| formula | symmetry | case | theory | result | lab value |
|---|---|---|---|---|---|
| Zn3RuW4O16 | P2/c | (010) surface, on: cation | r²SCAN+U | adsorption energy of CO on a metal or metalloid ion -2.73 eV; adsorption energy of H2O on a metal or metalloid ion -1.39 eV; adsorption energy of CO on a metal or metalloid ion less that of H2O -1.33 eV | - |
| Mg2WPt9 | P4/mmm | - | r2SCAN | net magnetic moment 0.00 μB/atom | - |
| Zr3Fe2Ge2Si | Cmcm | - | r2SCAN | shear modulus 81 GPa; Young's modulus 203 GPa | - |
| Ba6Sc2Te3O18 | Immm | - | r2SCAN | bulk modulus 119 GPa | - |
| Co4IrPd4 | I4/mmm | - | r2SCAN | net magnetic moment 1.14 μB/atom | - |
| LaCuO3 | Pm-3m | - | HSE06 | volume 11.3 Å³/atom | LaCuO3 (P4/mmm): volume 11.59 Å³/atom (diffraction) |
| Co2NiGa3 | P-3m1 | neutral Ni vacancy, Ni-rich | r2SCAN | formation energy 0.85 eV | - |
| NaSrHfTaO6 | P21 | - | HSE06 | net magnetic moment 0.00 μB/atom | - |